Calculated properties

[DFT (PBEsol)] GeSiC (space group I-4m2, no. 119): volume = 13.8 Å³/atom
[DFT (PBEsol)] LiSrP (space group P-6m2, no. 187): bulk modulus = 46 GPa
[MACE-MPA-0 (machine-learned potential)] Pt3Fe3Ti2 (space group Pmmm, no. 47): volume = 14.0 Å³/atom
[r2SCAN+rVV10] NiZnGa (space group P42/mmc): reflectance at 589 nm = 39.44 %, refractive index at 589 nm = 1.845, extinction coefficient at 589 nm = 2.023, refractive index at 193 nm = 1.098, extinction coefficient at 193 nm = 2.116
[PET-OMAD-S (machine-learned potential)] Rh3Ir3Hf4 (space group Cmmm, no. 65), 1/1 superlattice: energy of formation = -0.73 eV/atom
[r2SCAN+rVV10] SnGeTe2, sheet: calculated band gap = 0.55 eV
[DFT (r2SCAN)] ZnRhIrTa (space group I-4m2, no. 119): density of states within about 0.4 eV of the Fermi level = 0.283 states/eV per atom
[DFT (r2SCAN)] Ga2ZnMgTi2 (space group P-6m2, no. 187), 1/1 superlattice: volume = 16.0 Å³/atom
[WC] LuGdO3 (space group P3m1, no. 156), 1/1 superlattice: net moment = 1.40 μB/atom
[DFT (r2SCAN)] Cu2Pt3 (space group R-3m, no. 166): density = 16.92 g/cm³, mean distance to the nearest neighbour = 2.591 Å, lattice constant a = 2.716 Å, lattice constant c = 32.82 Å, mean distance from Pt to its 12 nearest neighbours = 2.750 Å
[hybrid DFT (HSE06)] PdNiTl2Cs2Se4 (space group Pmn21, no. 31), 2/2 superlattice: calculated band gap = 1.06 eV
[DFT (PBEsol)] AgCa2O3 (space group C2/m, no. 12): density of states within about 0.4 eV of the Fermi level = 0.193 states/eV per atom
[hybrid DFT (HSE06)] Hg4Mg2S4TeSe (space group Cm, no. 8): hole mass (harmonic mean over directions) = 0.290 m_e
[DFT (PBEsol)] Pd4Al3Ga3 (space group P2/c), 2 + 2 superlattice: volume = 15.9 Å³/atom
[DFT (LDA)] zinc-blende ScN (space group F-43m, no. 216): volume = 13.8 Å³/atom; vs experimental value: ScN (Fm-3m): volume = 11.39 Å³/atom (diffraction)
[DFT (r2SCAN)] TiNiPt2Al2 (space group Amm2): lattice constant a = 3.922 Å, lattice constant b = 3.858 Å, lattice constant c = 11.20 Å, density = 10.79 g/cm³, mean distance to the nearest neighbour = 2.569 Å, mean distance from Al to its 12 nearest neighbours = 2.695 Å
[DFT (PBEsol)] SrAlBi2 (space group P4/mmm): elastic Debye temperature = 179.7 K
[PET-OMat-S (machine-learned potential)] PtNi4 (space group I4/m): energy of formation = -0.06 eV/atom
[r2SCAN+rVV10] Ta2SnMoS6Se2 (space group Pm), 2 + 2 superlattice: density = 6.091 g/cm³, mean distance to the nearest neighbour = 2.482 Å, lattice constant a = 5.936 Å, lattice constant b = 3.405 Å, lattice constant c = 25.00 Å, β of the conventional cell = 90.19 °
[DFT (PBEsol)] CoMg2Ba (space group Cmcm, no. 63): density = 4.174 g/cm³, mean distance to the nearest neighbour = 2.791 Å, lattice constant a = 4.327 Å, lattice constant b = 11.09 Å, lattice constant c = 8.121 Å, mean distance from Co to its 6 nearest neighbours = 2.728 Å
[PBEsol+DMFT] MoY2O2 (space group I4/mmm, no. 139): largest lasting moment of a d shell in the paramagnet = 4.047 μB, largest instantaneous moment of a d shell = 4.163 μB
[DFT (PBEsol)] AlMo2Nb (space group P4/mmm, no. 123): volume = 15.6 Å³/atom
[HSE06+D3] Ga2Mg2S5, isolated sheet, bilayer, parallel stacking, S over S: calculated smallest direct gap = 2.488 eV, binding energy of the two layers = 0.146 J/m²
[hybrid DFT (HSE06)] GaAlCu2Te4 (space group Pc, no. 7), 2/2 superlattice: mean electron mass = 0.14 m_e
[hybrid DFT (HSE06)] MgSr3Se2S2 (space group P4mm, no. 99), 4/4 superlattice: calculated band gap = 2.92 eV
[DFT (PBEsol)] CuPdTe2Se2 (space group P2, no. 3), 2/2 superlattice: volume = 21.0 Å³/atom
[BEEF-vdW] Al2ZnCoSc4 (space group R-3m, no. 166): density of states within about 0.4 eV of the Fermi level = 0.564 states/eV per atom, spin polarisation near the Fermi level = 13.02 %, largest spin moment on one atom = 1.121 μB
[hybrid DFT (HSE06)] Bi2Fe2Sr2N (space group C2/m, no. 12) (remark: not the ground state): calculated band gap = 0.00 eV
[DFT (r2SCAN)] Zn2Rh3Cr (space group P4/mmm, no. 123): density of states within about 0.4 eV of the Fermi level = 0.622 states/eV per atom, spin polarisation near the Fermi level = 43.17 %, largest spin moment on one atom = 2.631 μB
[RPA@PBEsol] AlCo2Fe (space group Fm-3m, no. 225) (remark: doubtful: it includes the strain energy of another functional's geometry): energy of formation = -0.33 eV/atom; vs experimental value: AlCo2Fe (alloy, Pm-3m): formation enthalpy = -90 kJ/mol (298 K, high-temperature direct synthesis calorimetry)
[DFT (PBEsol)] MgCa2Ba (space group P4mm, no. 99): energy of formation = -0.02 eV/atom
[DFT (PBEsol)] MnB (space group I41/amd, no. 141): density = 6.818 g/cm³, mean distance to the nearest neighbour = 1.964 Å, lattice constant a = 2.917 Å, lattice constant c = 15.06 Å, mean distance from Mn to its 7 nearest neighbours = 2.147 Å; vs experimental value: MnB (Pnma): density = 6.2 g/cm³ (288 K)